Heusler GaMnCo2
functional: PW91
net spin moment: 1.03 μB per atom
experimental value: saturation moment per atom = 1 μB (L21 full Heusler, single crystal, SQUID magnetometry)

ZrTi2WN4 (P2/m, No. 10)
functional: GGA-PBEsol
average of the 6 shortest interatomic distances from the W site: 2.190 angstrom

In4GaAl2P7 (R3m)
functional: DFT-LDA
average electron effective mass: 0.07 mₑ

2H-WSe2, (0001) in-plane biaxial strain of +1.5%
functional: PBE+D3(BJ)
E_strained − E_unstrained: 6.122 meV atom⁻¹
average in-plane stress (tensile positive): 3.292 GPa

ZnSnSSe (R3m, No. 160)
functional: DFT-LDA
remark: doubtful: the gap is so narrow that the bands may be inverted
average electron effective mass: 0.34 mₑ

PdPt3Fe4 (Cmmm, No. 65)
functional: GGA-PBE
a-axis length: 5.446 angstrom
unit-cell parameter b: 10.88 angstrom
lattice parameter c: 3.765 angstrom
ρ_calc: 13.62 g/cc
mean nearest-neighbour distance: 2.691 angstrom
minimum first-shell coordination distance d_min of Pd: 2.697 angstrom

Ta2NbHf2C5 (Imm2, No. 44), [100]–[001] shear strain: +0.75%
functional: PET-OMAD-S (machine-learned potential)
E_strained − E_unstrained: 0.488 meV atom⁻¹
shear stress component: 1.824 GPa

PtNi3 (Fm-3m, No. 225)
functional: GGA-PBEsol
density of states N(E) averaged over approximately EF ± 0.2 eV: 1.809 states/eV per atom
mean Fermi velocity ⟨vF⟩: 2.160 10⁵ m/s
spin polarization near EF: -44.34 %
largest local spin magnetic moment μ_spin: 0.583 μ_B

rock-salt BaS (Fm-3m, No. 225)
functional: GGA-PBE
compression modulus: 42 GPa
experimental value: bulk modulus = 55.1 GPa (high-pressure X-ray diffraction)

Pb5SeTe4 (R-3m), -4.5% uniaxial strain along [11-20]
functional: LAK
theoretical band gap: 0.57 eV

ZnAl6SnN8 (Pm)
functional: GGA-PBE
minimum first-shell coordination distance d_min of Al: 1.868 angstrom
longest Al bond length in the first coordination shell: 1.971 angstrom

hexagonal NiMg2 (P6222, No. 180), ε_biax = +2.4% in the (10-10) plane, all other strains zero
functional: GGA-PBEsol
mean nearest-neighbour distance: 2.649 angstrom
minimum first-shell coordination distance d_min of Ni: 2.588 angstrom
longest Ni bond length in the first coordination shell: 2.718 angstrom

MoTaSe4, 2D sheet, uniaxial strain of +1% in the sheet plane, transverse to the shortest primitive vector
functional: DFT-LDA
density of states N(E) averaged over approximately EF ± 0.2 eV: 0.623 states/eV per atom
E_strained − E_unstrained: 0.835 meV atom⁻¹
in-plane uniaxial stress (+ tensile, − compressive): 0.962 N/m

BiIn (P63/mmc, No. 194)
functional: GGA-PBEsol
mean Fermi velocity ⟨vF⟩: 7.789 10⁵ m/s

wolframite-type TaScO4
functional: GGA-PBEsol
relative total energy (P-4m2 phase taken as zero): -119.3 meV atom⁻¹

PTeAsSe2, 2D sheet, uniaxial strain of +6% in the sheet plane, transverse to the shortest primitive vector
functional: PW91
remark: doubtful
EA: 4.43 eV

Ag2AlGaS4 (I-4)
functional: r2SCAN meta-GGA
lowest zone-center optical phonon frequency (negative if imaginary): 36.00 cm⁻¹

Cs3Ag3Bi2 (P-6m2)
functional: GGA-PBEsol
enthalpy of formation: 0.22 eV atom⁻¹

Ba2MnTcO6 (I4/mmm)
functional: PBE+U
enthalpy of formation: -2.60 eV atom⁻¹

GaIn3Se4 (P3m1, No. 156)
functional: r2SCAN+D3(BJ)
average volume per atom: 28.2 Å^3/atom

InGaAlP3 (Cm)
functional: GGA-PBE
average electron effective mass: 0.12 mₑ

Zn3MgO4 (Amm2, No. 38), +2.25% strain along the [001] axis, no transverse cell relaxation
functional: GW (G0W0 from PBE)
theoretical band gap: 2.53 eV
experimental value: Mg0.25Zn0.75O (alloy, wurtzite, P63mc): band gap = 3.8 eV (film, 300 K, optical absorption)

Ga2NAs (P3m1, No. 156), [11-20]–[1-100] shear strain: +4.5%
functional: GGA-PBE
remark: doubtful
E_strained − E_unstrained: 3.507 meV atom⁻¹

Si2CGe (R3m, No. 160), (0001) in-plane biaxial strain of +0.8%
functional: GGA-PBE
remark: doubtful
E_strained − E_unstrained: 0.312 meV atom⁻¹

TiNb2HfO8 (Cmm2, No. 35)
functional: MACE-MPA-0 (machine-learned potential)
remark: without LO-TO splitting
highest Γ-point phonon frequency: 608 cm⁻¹

SnSi3O8 (C2, No. 5)
functional: rigid-ion Morse (force field)
lowest zone-center optical phonon frequency (negative if imaginary): 87.49 cm⁻¹

BeGeSb2 (R3m, No. 160)
functional: GGA-PBEsol
density of states N(E) averaged over approximately EF ± 0.2 eV: 0.114 states/eV per atom

chalcopyrite CuInSe2 (I-42d), +4.5% uniaxial strain along [110]
functional: GGA-PBE
a-axis length: 6.008 angstrom
lattice parameter c: 11.46 angstrom
ρ_calc: 5.407 g/cc
mean nearest-neighbour distance: 2.503 angstrom
minimum first-shell coordination distance d_min of Cu: 2.454 angstrom
longest Cu bond length in the first coordination shell: 2.480 angstrom
experimental value: unstrained CuInSe2 (chalcopyrite, I-42d): a = 5.789, c = 11.612 Å (298 K), density = 5.77 g/cm³

TiHfO4 (P21212, No. 18), (001) in-plane biaxial strain of -3%
functional: PET-OMat-S (machine-learned potential)
average volume per atom: 11.1 Å^3/atom

Ta4Si3Ge (Cmmm, No. 65)
functional: GGA-PBE
density of states N(E) averaged over approximately EF ± 0.2 eV: 0.410 states/eV per atom

h-ZrRuP (P-62m)
functional: GGA-PBE
density of states N(E) averaged over approximately EF ± 0.2 eV: 0.627 states/eV per atom

CoFeB2 (I-4m2, No. 119), uniaxial strain ∥ [100]: -1%
functional: MACE-MPA-0 (machine-learned potential)
E_strained − E_unstrained: 0.493 meV atom⁻¹
σ (uniaxial, tension positive): -1.975 GPa